{"formula": "LaCr3O6", "sg": "C2/m", "case": "temperature: 600", "xc": "r2SCAN+U", "four-phonon contribution to the total scattering rate of heat-carrying phonons at 600 K (BTE, r2SCAN+U) [%]": 6.5, "phonon mean free path at 50% cumulative lattice thermal conductivity at 600 K (BTE, r2SCAN+U) [nm]": 11.0}
{"formula": "strontium tellurite (SrTeO3)", "sg": "#15", "case": "temperature: 300", "xc": "Boltzmann equation in r2SCAN", "r2SCAN BTE mode-averaged phonon linewidth normalized by frequency at 300 K [%]": 7.86, "fraction of the phonon thermal conductivity carried by interband tunneling at 300 K (r2SCAN BTE) [%]": 68.00}
{"formula": "Si13C14P", "sg": "#146", "xc": "r2SCAN, from the optical spectrum", "free-carrier plasma energy [eV]": 3.22}
{"formula": "GaCr(BO3)2", "sg": "#148", "case": "temperature: 300, grain: 20, mass of: Ga, mass: 27.0", "xc": "Boltzmann equation in r2SCAN, with Ga's mass set to 27", "remark": "without scattering by spins", "orientation-averaged phonon thermal conductivity at 300 K from the Boltzmann transport equation using r²SCAN and a modified mass for one element [W/m·K]": 32.90, "lattice thermal conductivity along the most conductive direction at 300 K (BTE, r2SCAN, atomic mass of one element changed) [W/m·K]": 34.32, "smallest principal component of the lattice thermal conductivity tensor at 300 K from the Boltzmann transport equation with r²SCAN and a modified mass for one element [W/m·K]": 30.04, "κL,max/κL,min at 300 K (r²SCAN, BTE, mass of one element modified)": 1.14, "direction-averaged κL at 300 K without isotope scattering (r2SCAN phonon BTE, modified atomic mass for one element) [W/m·K]": 33.52, "a-axis lattice thermal conductivity κ_lat at 300 K with mass substitution on one element (r2SCAN, phonon BTE) [W/m·K]": 34.32}
{"formula": "Y5SiS4(001) surface", "sg": "#87", "xc": "r²SCAN", "surface formation energy [J m-2]": 0.73}
{"formula": "GaAl4N5", "sg": "P3m1", "xc": "r²SCAN", "magnetic moment [μB per atom]": 0.00}
{"formula": "Li2NiGeO4", "sg": "#12", "xc": "HSE", "atomic volume [A^3/atom]": 8.7}
{"formula": "CsBrCl2", "sg": "P63/mmc", "case": "start: r²SCAN", "xc": "GW (G0W0 from r2SCAN)", "theoretical band gap Eg [eV]": 5.01}
{"formula": "HfNi3", "sg": "#221", "lab value": "HfNi3 (P63/mmc): formation enthalpy = -200 kJ/mol", "xc": "r²SCAN", "ΔEf [eV atom⁻¹]": -0.47}
{"formula": "Ca3Ta2O8", "sg": "I41/a", "case": "temperature: 300", "xc": "Boltzmann equation in r2SCAN", "mean relative phonon linewidth at 300 K (r2SCAN) [%]": 3.6, "fraction of the phonon thermal conductivity carried by interband tunneling at 300 K (r2SCAN BTE) [%]": 36.29}
{"formula": "TmOs2Si2", "sg": "#139", "xc": "r²SCAN", "ΔEf [eV atom⁻¹]": -0.78}
{"formula": "Y2CoIrH12", "sg": "#166", "xc": "r2SCAN with the gap of HSE06, with independent particles", "extinction coefficient κ of the film at a wavelength of 193 nm": 1.44, "thin-film refractive index (n) at λ = 193 nm": 2.50}
{"formula": "Rb5PdO2Te(201) surface", "sg": "#123", "xc": "r2SCAN+rVV10", "surface formation energy [J m-2]": 0.34}
{"formula": "MgAgAs", "sg": "F-43m", "xc": "r²SCAN", "mass density [g/cm3]": 5.72, "atomisation energy per atom [eV atom⁻¹]": 2.74, "density of states at the Fermi level [per eV per atom]": 0.055}
{"formula": "AsSe2", "sg": "#164", "xc": "rev-vdW-DF2", "magnetic moment [μB per atom]": 0.00}
{"formula": "ZrN", "sg": "P-3m1", "lab value": "ZrN (Fm-3m): plasma energy = 7.66 eV (film, 295 K, Drude-Lorentz fit to published optical spectra)", "xc": "r2SCAN+rVV10, from the optical spectrum", "free-carrier plasma energy [eV]": 4.39}